At the DFT-PBEsol level, Ir1 Mn1 Zn4 (space group C2/m, No. 12) (uniaxially strained by +1.5% along [100]) shows a theoretical bandgap energy of 0.0 eV.
According to SevenNet-l3i5+D3(BJ) (machine-learned potential), rhombohedral aluminum carbide ([0001]–[11-20] shear strain: +2.25%) has a total energy per atom referenced to zero strain of 1.829 meV per atom and a shear stress of 2.285 GPa.
At the DFT-PBEsol level, Al3 Fe2 Mn1 (space group Cmmm, No. 65) (at p = 6 GPa) shows a net magnetization of 0.5 μB/atom.
According to DFT-PBEsol, Cd1 Cs4 Mg1 Sn2 (space group Cm, No. 8) has a formation energy of -0.2 eV per atom.
At the PET-OMAD-S+D3(BJ) (machine-learned potential) level, chalcopyrite copper indium telluride shows a volume of 29 A^3/atom. Experimentally, CuInTe2 (I-42d) has a volume of 29.33 Å³/atom (diffraction).
According to mBJ, wurtzite cadmium selenide (space group P63mc, No. 186) (uniaxially strained by -1.2% along [1-100]) has an average electron effective mass of 0.17 m0. Experimentally, unstrained CdSe (P63mc) has an electron mass of 0.13 m_e (at Γ).
At the rev-vdW-DF2 level, Hf4 Pt1 Se6 Te4 (space group P3m1, No. 156) shows an electronic density of states near the Fermi level (within about 0.4 eV) of 0.240 states/eV per atom.
According to DFT-PBEsol, In1 Mg3 Te4 (space group Cmmm, No. 65) has a theoretical bandgap energy of 0.0 eV.
At the DFT-PBEsol level, elpasolite Cs2KGaF6 (uniaxially strained by +3% along [001]) shows a total energy per atom referenced to zero strain of 2.356 meV per atom and a σ (uniaxial, tension positive) of 1.607 GPa.
At the hybrid DFT (HSE06) level, zinc sulfide (ZnS) (space group P42/mnm, No. 136) shows a theoretical bandgap energy of 3.4 eV. In the lab, ZnS (phase not stated) shows a band gap of 3.7 eV (bulk).
At the WC level, Al1 Au2 Ti2 Tl1 (space group P-4m2, No. 115) shows a direction-averaged hole mass mh (harmonic mean) of 0.924 m0.
According to rVV10, C7H9NO2S (space group P1, No. 1) (at p = 3 GPa) (remark: doubtful: the cell isn't fully relaxed) has a direction-averaged hole mass mh (harmonic mean) of 2.469 m0.
According to r²SCANh, S1 Se7 Sn3 Ti1 (space group Cm, No. 8) has a theoretical bandgap energy of 0.6 eV.
At the DFT-PBEsol level, Be2 S2 Se1 Zn1 (space group C222, No. 21) shows a frequency of the lowest Γ-point optical mode (negative values denote imaginary frequencies) of 75.26 cm-1, an average electronic part of the relative permittivity of 7.882 and a direction-averaged n(0) of 2.807.
At the hybrid DFT (HSE06) level, Ir2 Ta1 (space group Fd-3m, No. 227) (in the unit cell of TaCo2) shows an electronic density of states near the Fermi level (within about 0.2 eV) of 0.774 states/eV per atom, a Voigt–Reuss–Hill shear modulus of 234.8 GPa, an aggregate Young's modulus Y (VRH) of 625.1 GPa, an elastic tensor component C11 of 855.1 GPa, an elastic tensor component C12 of 496.8 GPa and an elastic tensor component C44 of 281.4 GPa.
According to evGW@r²SCAN, Al1 Na1 Se2 (space group I-42d, No. 122) (in the unit cell of AgAlSe2) has a theoretical bandgap energy of 5.4 eV.